Crystal	Space group	Case	Functional	Remark	Result	experimental value
zinc-blende InN	-	Mg_i	r²SCAN	-	binding energy of a single interstitial Mg atom -0.74 eV; voltage for inserting one magnesium atom -0.37 V; volume occupied by a single inserted Mg atom 18.3 Å³; difference in total cell magnetic moment (with minus without one interstitial Mg atom) 0.00 μB	-
schafarzikite-type NiSb2O4	-	-	r2SCAN+U	-	cell volume per atom 15.1 Å3/atom	volume 14.79 Å³/atom (diffraction)
tetragonal La5InSe4	#87	-	r2SCAN+rVV10	-	bulk elastic modulus 66 GPa	-
orthorhombic Rb2Zn3S4 (010) surface	#72	-	r²SCAN	-	surface energy σ 0.38 J/m^2	-
cubic Fe7InN2	#225	neutral v_N, nitrogen-rich environment	r²SCAN	-	energy of formation 0.88 eV	-
orthorhombic Ni4Pb3Sn (001) surface	#59	-	RPBE	on (001), nearest to Ni	final-state energy EFS for H2O dissociation (adjacent fragments, RPBE) 0.71 eV	-
In3Te4	R-3m	-	r2SCAN+rVV10	-	formation energy from the elements -0.40 eV per atom	-
tetragonal Dy2PtAl4Si2	#139	-	r²SCAN	4f moments left out	net spin moment 0.00 μB per atom	-
monoclinic Sc2Mn3Ir (31-1) surface	#12	-	r²SCAN	-	surface energy σ 1.86 J/m^2	-
monoclinic TiTaMo (010) surface	#12	-	r²SCAN	-	surface energy σ 2.51 J/m^2	-
monoclinic BiSc6Se3	#11	-	r²SCAN	-	net spin moment 0.00 μB per atom	-
BaCa2(CO3)2F2	Cmcm	-	r²SCAN	-	density 3.63 g/cc; energy above the convex hull of competing phases -1 meV/atom; cohesive energy per atom 5.94 eV per atom	density 3.62 g/cm³ (podlesnoite)
Ba4GeSiSe8	Pmc21	-	r2SCAN+rVV10	-	density 5.08 g/cc; energy above the convex hull of competing phases 28 meV/atom; cohesive energy per atom 4.45 eV per atom	-
CuSbS	Pnma	-	HSE	-	calculated lowest direct bandgap 0.65 eV; calculated band gap in the presence of spin-orbit coupling 0.53 eV	-
LaPtSn	P-62m	(10-10) surface	r²SCAN	-	electron work function 2.73 eV	-
monoclinic SrCoRuO5	#14	-	r2SCAN+U	-	calculated lowest direct bandgap 1.02 eV	-